DFT results

Formula	Symmetry	System	Theory	Volume [Å³/atom]	observed
Fe4Co	Fmmm	-	MEAM (force field)	12	-
Sn2CGe	No. 31	-	PET-OMat-S (machine-learned potential)	22	-
ordered GaP0.875As0.125	No. 146	biaxially strained by -2% in the (0001) plane	SevenNet-l3i5 (machine-learned potential)	19	-
orthorhombic NaTaO3	Pnma	-	DFT (LDA)	11	volume 11.74 Å³/atom (diffraction)
CsBa	No. 12	ε_[010] = +0.5%, uniaxial	PET-MAD-S 1.6 (machine-learned potential)	86	-
D022 TaNi3	No. 139	-	EAM (force field)	12	volume 12.26 Å³/atom (diffraction)
ordered SrZr0.5Ti0.5O3	No. 123	under 4 GPa pressure	rigid-ion Morse (force field)	13	-
La2AgPbSi2	No. 44	-	DFT-PBEsol	24	-
TaMoCuAl5	No. 123	biaxially strained by -1% in the (001) plane	DFT-r2SCAN	15	-
Pd2HgAg	C2/m	-	DFT-PBE	17	-
Cd4MnTe5	No. 44	-	MACE-MPA-0 (machine-learned potential)	36	-
Cu3Co	No. 123	-	DFT-PBEsol	11	-